Computed values

| crystal | symmetry | theory | volume per atom [Å³ per atom] | measured |
|---|---|---|---|---|
| CsRbKAs7 | P1 | r2SCAN | 37 | - |
| Bi3Al2Te3Br9 | Cm | r²SCAN+D4 | 36 | - |
| Mn$_2$Cs$_2$AsN | P4mm | r2SCAN | 31 | - |
| NiTiAs | P6$_3$mc | r2SCAN | 14 | - |
| RhYCa | Pnma | r2SCAN | 25 | - |
| Cu2MoI2Cl3 | Amm2 | r²SCAN+rVV10 | 26 | - |
| Hf$_2$CrMn$_2$N$_5$ | P2$_1$/m | r²SCAN+rVV10 | 11 | - |
| LaH$_2$S$_2$I | P2$_1$/m | r2SCAN | 22 | - |
| ZnSrSiO$_4$ | P1 | PBE | 14 | - |
| CoHgF$_8$ | C2/m | r²SCAN+U | 14 | - |
| Fe$_8$Ge | R$\bar{3}$ | r2SCAN | 12 | - |
| Nb$_7$O$_{12}$ | R$\bar{3}$ | r2SCAN | 13 | - |
| Mn$_5$Pb$_2$Sr$_3$O$_{15}$ | R$\bar{3}$ | r²SCAN+U | 14 | - |
| CuCoCr4S8 | F-43m | r2SCAN | 17 | - |
| IrRhCoMn | P4/mmm | r2SCAN | 13 | - |
| PbS | P2$_1$/m | r2SCAN | 47 | PbS (Fm-3m): volume = 26.06 Å³/atom (250 K, diffraction) |